Calculated properties

| Compound | Symmetry | Case | measured | Functional | Result |
|---|---|---|---|---|---|
| AuH2K | R-3m, rhombohedral | - | - | DSH | theoretical minimum direct band gap 5.655 eV |
| MgTe | F-43m | +0.8% biaxial strain in the (001) plane | unstrained MgTe (F-43m): band gap 3.6 eV | GGA-PBEsol | theoretical minimum direct band gap 2.295 eV |
| SnSe2O6 | P21/c | +2.4% biaxial strain in the (100) plane, other dimensions held | - | PBEsol+D3 | theoretical minimum direct band gap 3.371 eV |
| CuKMgS2 | P2/c, monoclinic | at 4.5 GPa | - | HSE06 hybrid DFT | theoretical minimum direct band gap 3.184 eV |
| CdHg3Te4 | R3m, rhombohedral | at 1 GPa | - | HISS | theoretical minimum direct band gap 0.613 eV |
| galena (PbS) | - | -1% equibiaxial strain in (111) | unstrained PbS (rocksalt, Fm-3m): smallest direct gap 0.41 eV (300 K, direct) | r2SCAN0 | theoretical minimum direct band gap 1.584 eV; strain energy 1.613 meV/atom; average in-plane stress (σxx + σyy)/2 (tensile > 0) -0.893 GPa |
| SSe3TeZn5 | Cm, monoclinic | +2% equibiaxial strain in (001) | - | GLLB-SC | theoretical minimum direct band gap 1.813 eV |
| AgGaSeTe | I212121 | on the lattice of AgAlSeTe | - | TPSSh | theoretical minimum direct band gap 1.094 eV |
| Ag3NaS4Zr | P-43m, cubic | - | - | RS-DDH+SOC | theoretical minimum direct band gap 3.313 eV |
| AlCu2InSe4 | I-4, tetragonal | - | - | HSE12s | theoretical minimum direct band gap 1.689 eV |
| CaSb2Sr2 | P-3m1, trigonal | - | - | GW (G₀W₀@r2SCAN) | theoretical minimum direct band gap 1.565 eV |
| AlGaN2 | Pmmn, orthorhombic | -3% equibiaxial strain in (100) | - | GW (G₀W₀@HSE06) | theoretical minimum direct band gap 4.180 eV |